Simulation summary

Compound  Symmetry  Functional  Incompressibility [GPa]  expt.
Hf3 Li1 Si3  C2/m  r²SCAN  136  -
Ge1 In1 O2  R3m  r²SCAN  42  -
monoclinic perovskite BiScO3  -  r²SCAN  98  -
Ca2LaN2  R-3m  r²SCAN  49  -
O4 Sn1 Zn2  R-3  r²SCAN  102  O4 Sn1 Zn2 (inverse cubic spinel, Fd-3m): bulk modulus = 150 GPa (300 K, high-pressure synchrotron powder XRD)
Pb2Bi2O2S3  C2/m  r2SCAN+rVV10  48  -
Cd1 Nd3 O1  Pm-3m  r²SCAN  74  -
BiSn4Te3  I4/mmm  r2SCAN+rVV10  48  -
Ta5Se2  I4/mmm  r2SCAN+rVV10  90  -
C4 Co1 Sc3  Immm  r2SCAN+rVV10  187  -
MnNi15Zn4  P4/mmm  r²SCAN  191  -
Mg1 Pd2 Si1  Pnma  r2SCAN+rVV10  129  -
InSbSe  C2/m  r2SCAN+rVV10  29  -
ZnRuO4  P2/c  r²SCAN  162  -
HgZnTeS  R3m  r2SCAN+rVV10  56  -
Mg1 O5 Sn2  Cmcm  r²SCAN  153  -
Mo3Zn3N  Fd-3m  r²SCAN  233  -
Co3 Ga9 Gd2  Cmcm  r²SCAN  119  -
K2As2P  Fmmm  r2SCAN+rVV10  19  -
As2 Hf1  Pnma  r²SCAN  122  -
zeta-Ta4C3  -  r²SCAN  303  -
β-Li2SO4  -  r2SCAN+rVV10  41  Li2SO4 (fcc, Fm-3m): bulk modulus = 19.7 GPa (single crystal, 920 K, from elastic constants, Brillouin scattering)
Ge1 Se1  Cmcm  r2SCAN+rVV10  29  Ge1 Se1 (Pnma): bulk modulus = 37.9 GPa
Cu11Ta6O26  P-1  r2SCAN+U  85  -